[DFT-r2SCAN] RaEuO2 (R-3m): mean atomic volume = 19.3 Å3/atom
[DFT-r2SCAN] ScPO4 (Cmcm), no spin: mean atomic volume = 11.8 Å3/atom; vs experiment: ScPO4 (I41/amd): volume 10.43 Å³/atom (diffraction)
[DFT-r2SCAN] RbVO3 (Pbcm): mean atomic volume = 17.2 Å3/atom; vs experiment: volume 17.18 Å³/atom (diffraction)
[DFT-r2SCAN] KCuNb2O6 (C2/m): mean atomic volume = 15.0 Å3/atom